We ran PBE+D3(BJ) on CdI2-type hafnium diselenide and found that its mean atomic volume is 24.2 Å³/atom. When TiSi2 (Fddd) is measured, the volume is 14.14 Å³/atom (diffraction). When titanium disilicide (Immm) is calculated with GGA-PBE, the mean atomic volume is 14.3 Å³/atom. As measured, Bi (R-3m) has a volume of 34.99 Å³/atom (4 K, diffraction). When Bi (P4/nmm) is calculated with optB88-vdW, the mean atomic volume is 35.0 Å³/atom. When Al1 B1 P2 (P-6m2) is calculated with PBE+D3, the mean atomic volume is 20.8 Å³/atom. We ran SevenNet-l3i5 (machine-learned potential) on Al1 Cu6 Ge1 (Pmm2) (-1% biaxial strain in the (100) plane) and found that its mean atomic volume is 12.5 Å³/atom. We ran r²SCAN on As1 Li2 O6 Sb1 (R-3) (R-3 order with 100% unlike pairs) and found that its mean atomic volume is 10.4 Å³/atom. Experiment gives Zr3Hg (Pm-3n) a volume of 21.48 Å³/atom (diffraction). When Cr3Si-type Zr3Hg is calculated with SevenNet-0 (machine-learned potential), the mean atomic volume is 22.1 Å³/atom. We ran GGA-PBEsol on Mo1 N3 Ti2 (P-3m1) (at 1.5 GPa) and found that its mean atomic volume is 9.4 Å³/atom. When VNbCN (P3m1) (-1.5% biaxial strain in the (0001) plane) is calculated with PET-OMat-S (machine-learned potential), the mean atomic volume is 9.8 Å³/atom. We ran GGA-PBEsol on Mo1 Si4 W1 (P2) (-0.8% biaxial strain in the (001) plane) and found that its mean atomic volume is 13.2 Å³/atom. We ran SevenNet-l3i5+D3(BJ) (machine-learned potential) on Ga1 N6 Sc4 Y1 (P4mm) (-2% uniaxial strain along [001]) and found that its mean atomic volume is 11.5 Å³/atom. As measured, BP (F-43m) has a volume of 11.68 Å³/atom (diffraction). When wurtzite boron phosphide is calculated with DFT-LDA, the mean atomic volume is 11.3 Å³/atom. When Pb3Se2Te (C2/m) (C2/m order) is calculated with GFN1-xTB (tight binding), the mean atomic volume is 27.3 Å³/atom. In experiments on ScAs (Fm-3m), the volume is 20.39 Å³/atom (diffraction). We ran MS2 on scandium arsenide (F-43m) and found that its mean atomic volume is 28.6 Å³/atom. When Al4SbAs3 (P-43m) (-0.75% biaxial strain in the (001) plane) is calculated with LDA+SOC, the mean atomic volume is 23.6 Å³/atom. When CoPt2RuSi4 (Pm) is calculated with GGA-PBEsol, the mean atomic volume is 13.6 Å³/atom. When CoCu4 (R-3m) is calculated with GGA-PBEsol, the mean atomic volume is 11.1 Å³/atom. In the lab, unstrained LuTaO4 (P2/c) shows a volume of 11.92 Å³/atom (diffraction). We ran PET-OMAD-S (machine-learned potential) on lutetium tantalate (P2/c) (-1.5% biaxial strain in the (001) plane) and found that its mean atomic volume is 12.2 Å³/atom. When Al1 As1 Ga3 N3 (P3m1) is calculated with r²SCAN, the mean atomic volume is 13.7 Å³/atom. We ran SevenNet-0 (machine-learned potential) on Li8 O6 V1 (R-3) and found that its mean atomic volume is 8.5 Å³/atom. When Ge4 Ni1 Ru1 (R-3m) is calculated with r²SCAN, the mean atomic volume is 16.0 Å³/atom. When Ag6 Ga1 Sb1 (P-6m2) is calculated with PET-OMAD-S (machine-learned potential), the mean atomic volume is 17.5 Å³/atom. When Pd1 S2 Te2 V1 (P2/m) is calculated with GGA-PBEsol, the mean atomic volume is 20.9 Å³/atom. We ran PET-OMat-S (machine-learned potential) on Ba2 O6 Ti1 Zr1 (P4/mmm) and found that its mean atomic volume is 14.2 Å³/atom.